AM05 gives an antimony-for-phosphorus substitution (3-fold site) in Ba1 P3 (space group #12) (site fraction 1/24) a calculated widest gap in the density of states around EF of 0.495 eV and a calculated energy of the lowest unoccupied state relative to the highest occupied state of 0.495 eV. r2SCAN predicts that S substituting for P (next to 6 Ru and 3 Ti) in TiRuP (space group P31m) (1 in 9) has a length of lattice vector a of 6.207 angstrom, a c-axis lattice parameter of 3.683 angstrom, an average nearest-neighbor distance at the 9-coordinate dopant site of 2.477 angstrom and a per-atom volume change ΔV/V0 of -0.004 %. PBEsol predicts that Pt substituting for Ru in a sheet of RuI3 (1 in 8) has a work function φ of 5.13 eV. revTPSS predicts that an arsenic-for-nitrogen substitution (site 1 of 2) in C1 N3 Ta4 (space group #187) (site fraction 1/12) (remark: doubtful: it includes the strain energy of another functional's geometry) has a substitutional energy of 4.64 eV. HSE06 gives Cl substituting for S (next to 1 Li) in Li2ThTl2S4 (space group C2/m) (1 in 16) (remark: doubtful: it includes the strain energy of another functional's geometry) a substitutional energy of 0.65 eV. In experiments on Ba1 Cr1 O4 (Pnma), the volume is 15.38 Å³/atom (diffraction). HSE06 predicts that Ba1 Cr1 O4 (space group #141) has a mean atomic volume of 17.7 Å^3/atom. r2SCAN predicts that neutral hydrogen in an interstitial position in Pt12 Sc1 Sn3 (space group #123) (32 atoms/cell) has a near-Fermi-level density of states (DOS, window half-width ≈ 0.4 eV) of 0.352 states/eV per atom. PBEsol+DMFT predicts that Ru2CoAl3 (space group I4/mmm) has a maximum dynamically screened moment of a d shell in the paramagnetic state of 0.158 μ_B and a max. instantaneous d moment of 1.383 μ_B. HSE06 gives As3 In5 Sb2 (space group #12) (remark: doubtful: it includes the strain energy of another functional's geometry) a ΔEf of -0.04 eV atom⁻¹. HSE06 gives Mg2 Zn1 Zr2 (space group #139) a stiffness matrix element C33 of 87.83 GPa, a stiffness matrix element C44 of 43.74 GPa, a Poisson's ratio νH in the Hill approximation of 0.324, a speed of sound (longitudinal, polycrystalline) of 4.723 km/s, an isotropic aggregate VS of 2.412 km/s and an elastic Debye temperature θD of 293.1 K. r2SCAN gives Hg substituting for In in Pd2ZnIn (space group P4/mmm) (1 in 8) a length of lattice vector a of 3.035 angstrom, a c-axis lattice parameter of 6.809 angstrom, an average nearest-neighbor distance at the 14-coordinate dopant site of 2.987 angstrom and a per-atom volume change ΔV/V0 of -0.030 %. GW (G0W0@r2SCAN) gives a neutral Li-on-Sc antisite in LiScTi2O6 (space group R3) (40-atom cell) a calculated widest gap in the density of states around EF of 3.594 eV and a calculated energy of the lowest unoccupied state relative to the highest occupied state of 0.804 eV. r2SCAN gives Al1 Nb1 W2 (space group #71) a mean atomic volume of 16.0 Å^3/atom. HSEsol gives the (100) surface of La2Ni2Au (space group Cmmm) (7.8 Å film) a work function φ of 3.20 eV. r2SCAN gives Sc8AlInSe2S4 (space group C2/m) a near-Fermi-level density of states (DOS, window half-width ≈ 0.4 eV) of 0.437 states/eV per atom and a mixing energy relative to Sc4InSeS2 and Sc4AlSeS2 in the P2/m structure of 2.041 meV/atom. SCAN gives Mg2HfO4 (space group I41/amd) a calculated widest gap in the density of states around EF of 5.135 eV and a calculated energy of the lowest unoccupied state relative to the highest occupied state of 5.135 eV. PBEsol+DMFT predicts that a gallium-for-aluminum substitution in Al1 Cr1 Pt2 (space group #123) (25% Ga doping) has a maximum dynamically screened moment of a d shell in the paramagnetic state of 3.889 μ_B and a max. instantaneous d moment of 4.044 μ_B. HSE06 gives a thin (110)-oriented layer of Al2 Bi1 Sb1 (thickness ≈ 9 Å) an ionization energy of 4.91 eV. HSE12s predicts that the (0001) surface plane of Ir2 Rh1 Sc4 (space group #166) (t_film = 14.6 Å) (remark: doubtful: it includes the strain energy of another functional's geometry) has a specific surface energy of 1.17 J m-2. r2SCAN-L gives a lithium-for-gallium substitution in Ga1 In1 O4 Zn1 (space group #160) (site fraction 1/7) (remark: doubtful: it includes the strain energy of another functional's geometry) a substitutional energy of 3.20 eV. PET-OMat-S (machine-learned potential) predicts that a neutral indium-on-arsenic antisite defect (next to 4 Ga) in As3 Ga2 In4 P3 (space group #115) (24-atom supercell, referenced to the pure elements) has a defect formation energy of 2.14 eV. PBEsol predicts that a cadmium-for-chromium substitution in Cr2 Mg1 O4 (space group #141) (site fraction 1/8) has a length of lattice vector a of 5.968 angstrom, a c-axis lattice parameter of 8.257 angstrom, an average nearest-neighbor distance at the 6-coordinate dopant site of 2.242 angstrom and a per-atom volume change ΔV/V0 of 3.166 %. HSE06 gives VSnO2 (space group R-3m) a near-Fermi-level density of states (DOS, window half-width ≈ 0.4 eV) of 0.105 states/eV per atom, a spin polarization near EF of 3.28 % and a largest on-site spin moment of 1.694 μ_B. HSE06 gives the (100) surface plane of Ag1 Cl6 In1 Rb1 (space group #5) (t_film = 6.9 Å) (remark: doubtful: it includes the strain energy of another functional's geometry) a specific surface energy of 0.09 J m-2.